{"formula": "Al2Ru", "sg": "I4/mmm", "xc": "hybrid DFT (HSE06)", "volume per atom [A^3/atom]": 13.6}
{"formula": "Al4Cu3CoTa4", "sg": "Amm2", "xc": "EAM (force field)", "volume per atom [A^3/atom]": 15.1}
{"formula": "Sr2Ge3Se8", "sg": "C2/m", "case": "external pressure of 4 GPa", "xc": "DFT (LDA)", "volume per atom [A^3/atom]": 24.0}
{"formula": "Al7AsSb6", "sg": "I-4m2", "xc": "DFT-PBEsol", "volume per atom [A^3/atom]": 28.4}
{"formula": "SiGeC2", "sg": "P3m1", "case": "external pressure of 2 GPa", "xc": "GFN1-xTB (tight binding)", "volume per atom [A^3/atom]": 11.7}
{"formula": "CuPd6Nb", "sg": "Amm2", "case": "under biaxial strain of +3% in the (010) plane", "xc": "DFT-PBEsol", "volume per atom [A^3/atom]": 15.0}
{"formula": "C12H4I4O2S4", "sg": "P-1", "case": "external pressure of 4.5 GPa", "xc": "HSE06+D3(BJ)", "volume per atom [A^3/atom]": 13.8, "lab value": "C12H4I4O2S4 (P-1) at ambient pressure: volume 17.76 Å³/atom (300 K, diffraction)"}
{"formula": "SnPb4Se2Te3", "sg": "R-3m", "case": "under biaxial strain of +1.5% in the (0001) plane", "xc": "DFT-PBEsol", "volume per atom [A^3/atom]": 31.3}
{"formula": "Ga3ZnLa", "sg": "I-4m2", "xc": "DFT-PBEsol", "volume per atom [A^3/atom]": 19.4}
{"formula": "InCuIrTa", "sg": "F-43m", "xc": "PET-OMat-S (machine-learned potential)", "volume per atom [A^3/atom]": 16.2}
{"formula": "PbTe2", "sg": "I4/mcm", "xc": "hybrid DFT (HSE06)", "volume per atom [A^3/atom]": 33.2}
{"formula": "PtIr3Ba2", "sg": "R-3m", "xc": "PET-OMat-S (machine-learned potential)", "volume per atom [A^3/atom]": 21.1}
{"formula": "In4Al2Ba3", "sg": "C2/m", "case": "external pressure of 1.5 GPa", "xc": "HISS", "volume per atom [A^3/atom]": 31.0}
{"formula": "HfFeMnSi2", "sg": "I-4m2", "xc": "DFT-PBEsol", "volume per atom [A^3/atom]": 13.6}
{"formula": "Mo3VS7Te", "sg": "P3m1", "xc": "r²SCAN+D3(BJ)", "volume per atom [A^3/atom]": 18.5}
{"formula": "ReFeCoGe", "sg": "F-43m", "xc": "r²SCAN+rVV10", "volume per atom [A^3/atom]": 12.4}
{"formula": "BiMg2I", "sg": "P4/mmm", "xc": "DFT-PBEsol", "volume per atom [A^3/atom]": 28.1}
{"formula": "C12H10Cl2HgN2O4", "sg": "P-1", "case": "external pressure of 2 GPa", "xc": "r²SCAN+D3(BJ)", "volume per atom [A^3/atom]": 10.0, "lab value": "C12H10Cl2HgN2O4 (P-1) at ambient pressure: volume 11.63 Å³/atom (298 K, diffraction)"}
{"formula": "VGaSe4", "sg": "Pnc2", "xc": "hybrid DFT (HSE06)", "volume per atom [A^3/atom]": 20.6}
{"formula": "Sn3TiO8", "sg": "Immm", "xc": "rigid-ion Morse (force field)", "volume per atom [A^3/atom]": 11.6}
{"formula": "SbNO", "sg": "I212121", "xc": "DFT-PBEsol", "volume per atom [A^3/atom]": 20.0}
{"formula": "ZrTiCN", "sg": "R3m", "xc": "DFT (r2SCAN)", "volume per atom [A^3/atom]": 11.2}
{"formula": "Zn6S2SeTe3", "sg": "P3m1", "xc": "DFT (r2SCAN)", "volume per atom [A^3/atom]": 24.5}
{"formula": "AuK2Rb2Br2Cl", "sg": "P2/m", "xc": "DFT (r2SCAN)", "volume per atom [A^3/atom]": 37.9}